{"compound": "scandium indium titanium oxide ScInTiO5", "space_group": "Pnma, No. 62", "method": "HSE06", "volume [Å³ per atom]": 11.6}
{"compound": "samarium cobalt germanide SmCoGe2", "space_group": "Cmcm, No. 63", "method": "r²SCAN", "volume [Å³ per atom]": 18.3}
{"compound": "ordered Mg0.5Cd0.5SiP2", "space_group": "I-4, No. 82", "method": "r2SCANh", "volume [Å³ per atom]": 20.9}
{"compound": "AsTe2", "space_group": "C2, No. 5", "method": "r2SCAN+D4", "volume [Å³ per atom]": 32.7}
{"compound": "rubidium germanium bromide", "space_group": "R3c, No. 161", "method": "HSE06+D3", "volume [Å³ per atom]": 32.8, "lab value": "RbGeBr3 (Pna21): volume 34.80 Å³/atom (diffraction)"}
{"compound": "Ti3O5", "space_group": "C2/m", "method": "HSE06", "volume [Å³ per atom]": 11.1, "lab value": "volume 10.93 Å³/atom (diffraction)"}
{"compound": "PdCu6Au5", "space_group": "P4/mmm", "method": "r²SCAN", "volume [Å³ per atom]": 14.3}
{"compound": "HfSeS", "space_group": "P-3m1, No. 164", "method": "r²SCAN", "volume [Å³ per atom]": 24.9}
{"compound": "cesium zinc selenide Cs4ZnSe3", "space_group": "Pnma, No. 62", "method": "r2SCAN+rVV10", "volume [Å³ per atom]": 41.0}
{"compound": "HgCuSiPS2", "space_group": "C2/m, No. 12", "method": "HSE06", "volume [Å³ per atom]": 26.9}
{"compound": "ordered HfPtCuIn0.5Al0.5", "space_group": "P-4m2, No. 115", "method": "r²SCAN", "volume [Å³ per atom]": 16.3}
{"compound": "barium nickel germanide BaNi2Ge2", "space_group": "I4/mmm, No. 139", "method": "r2SCAN+rVV10", "volume [Å³ per atom]": 19.9}